With DFT-r2SCAN, we obtain for V2MoN3 (space group P-62m, #189) a volume of 9.0 Å^3/atom.

With DFT-r2SCAN, we obtain for tin monoarsenide (space group P6_3/mmc, #194) a volume of 24.2 Å^3/atom.

With r2SCANh, we obtain for Rb4Hf4Ge3O16 (space group Pba2, #32) a volume of 20.3 Å^3/atom.

With DFT-r2SCAN, we obtain for TiV2AlC2 (space group P63/mmc) a volume of 11.3 Å^3/atom.

Calculations on CaDy2Ta2WN6 (space group Pnma, #62) with DFT-r2SCAN yield a volume of 12.3 Å^3/atom.

With r2SCAN+rVV10, we obtain for Li2Zn2InGa5As8 (space group Pmm2, #25) a volume of 21.2 Å^3/atom.

With DFT-r2SCAN, we obtain for Zr2TlC (space group R-3m) a volume of 18.5 Å^3/atom.

Experimentally, MgS (Fm-3m) has a volume of 17.61 Å³/atom (diffraction). Calculations on rock-salt magnesium monosulfide (space group Fm-3m, #225) with r2SCAN+rVV10 yield a volume of 17.5 Å^3/atom.

Calculations on Gd2Be3W2O12 (space group I41/acd) with DFT-r2SCAN yield a volume of 11.0 Å^3/atom.

Calculations on Cd3In (space group Cmcm, #63) with r2SCAN+rVV10 yield a volume of 22.8 Å^3/atom.

Calculations on Hg2PoTe (space group Cmmm) with r2SCAN+rVV10 yield a volume of 38.4 Å^3/atom.

With DFT-r2SCAN, we obtain for Li2CaH4 (space group Pnma) a volume of 10.3 Å^3/atom.

Calculations on Li2HfNbIrPtGa2 (space group R3m) with DFT-r2SCAN yield a volume of 14.9 Å^3/atom.

Calculations on copper indium phosphorus selenide (space group P-31c, #163) with HSE06+D3 yield a volume of 22.1 Å^3/atom.

Calculations on GaV(BO3)2 (space group R-3, #148) with DFT-r2SCAN yield a volume of 8.8 Å^3/atom.

With r2SCAN+U, we obtain for CuPtO2 (space group Pmmm, #47) a volume of 11.9 Å^3/atom.